First-principles data

Formula, Space group, Method, Theoretical band gap [eV], experiment
PbHgF3, I4/mmm, HSE06, 3.0, -
RbAuI3, C2/m, r2SCAN, 0.8, "band gap 1.11 eV (distorted double perovskite, monoclinic, powder absorption spectroscopy)"